Computed values

PBEsol+U run on AuCs2CuO4 in Amm2, no. 38 (remark: doubtful) finished: electron band mass = 1.96 m0
PET-OMat-S (machine-learned potential) run on GeNi2Sc2 in Immm, no. 71 finished: shear modulus (VRH average) = 41.31 GPa, Young's modulus (Voigt–Reuss–Hill average) = 110.3 GPa, VRH Poisson's ratio = 0.336, longitudinal sound velocity vl (polycrystalline) = 5.344 km s⁻¹, transverse sound velocity vt of the polycrystalline aggregate = 2.659 km s⁻¹, Debye temperature ΘD from the average sound velocity = 353.2 K
HSE06 run on Ir4NbV3 in I4/mmm, no. 139 (remark: without LO-TO splitting) finished: highest phonon wavenumber at q = 0 (without LO–TO splitting) = 269 1/cm
vdW-DF3-opt2 run on AgAuIn2O4 in P-6m2, no. 187, under 4 GPa finished: DOS within ~0.2 eV of EF = 0.139 states/eV per atom
HSE06 run on Cs2F5K2Rb in C2/m, no. 12 finished: bulk modulus B0 = 25 GPa
SevenNet-0 (machine-learned potential) run on Ga2NP in R3m, no. 160, -1.5% (0001) biaxial strain finished: lowest zone-centre optic mode frequency (negative when imaginary) = 56.66 1/cm
r2SCAN run on wurtzite MgO in P63mc finished: volume per atom = 12 Å³/atom [measured: MgO (Fm-3m): volume = 9.34 Å³/atom (diffraction)]
LAK run on HfMgNi4 in F-43m, no. 216 finished: calculated VBM–CBM gap = 0.0 eV
r2SCAN run on Cd3Mg2S3Se2 in R3m, no. 160, under biaxial strain of +3% in the (0001) plane, other dimensions fixed (remark: without LO-TO splitting) finished: highest phonon wavenumber at q = 0 (without LO–TO splitting) = 344 1/cm
r2SCAN+D3(BJ) run on At3Y in Cmcm, no. 63 finished: formation energy from the elements = -1.6 eV per atom
r2SCAN+D3(BJ) run on Al3InTe4 in P6_3mc, no. 186 finished: calculated VBM–CBM gap = 1.1 eV
r2SCAN run on Ge4Ni2Pd in R-3m, no. 166, +3% (0001) biaxial strain finished: DOS within ~0.2 eV of EF = 0.331 states/eV per atom, strain energy Es = 21.38 meV per atom, mean biaxial stress (tension positive) = 7.112 GPa
MACE-MPA-0 (machine-learned potential) run on BaIr2Cu in R3m finished: volume per atom = 24 Å³/atom
HSE06 run on InNbO4 in P2/c finished: smallest first-neighbour distance of oxygen = 1.873 angstrom, largest O–ligand distance in the first coordination shell = 2.145 angstrom
r2SCAN run on LaO10Pd4Y3 in Pm, no. 6, -1.2% (001) biaxial strain finished: volume per atom = 13 Å³/atom
PBEsol run on SiGe in Iba2 finished: DOS within ~0.2 eV of EF = 0.202 states/eV per atom
PBEsol run on Ba3Hf2S8Sr in C2, no. 5 finished: orientationally averaged electronic relative permittivity εr,∞ = 4.981, zero-frequency electronic refractive index (directional average) = 2.232
SCAN run on AgRhS2 in P3m1, no. 156 finished: electron band mass = 0.32 m0
PET-OMAD-S (machine-learned potential) run on LiIn2SbTe2 in I-4m2 finished: formation energy from the elements = -0.4 eV per atom
HSE06 run on Pb4SSe2Te in R3m, no. 160, under 3 GPa (remark: without LO-TO splitting) finished: highest phonon wavenumber at q = 0 (without LO–TO splitting) = 213 1/cm
SevenNet-0 (machine-learned potential) run on Ag3Y2 in I4/mmm, no. 139 finished: elastic stiffness c44 = 23.01 GPa, VRH Poisson's ratio = 0.375, longitudinal sound velocity vl (polycrystalline) = 3.606 km s⁻¹, transverse sound velocity vt of the polycrystalline aggregate = 1.612 km s⁻¹, Debye temperature ΘD from the average sound velocity = 190.9 K
HSE06 run on Hf2MoRu in P4/mmm finished: DOS within ~0.2 eV of EF = 0.769 states/eV per atom, average band velocity magnitude at EF = 6.037 10⁵ m/s
HSEsol run on GeMg2N4Si in Pc, no. 7 finished: calculated VBM–CBM gap = 4.8 eV
r2SCAN+SOC run on AuGe4Ni4PdRh2 in I4mm, no. 107, -0.8% (001) biaxial strain finished: volume per atom = 13 Å³/atom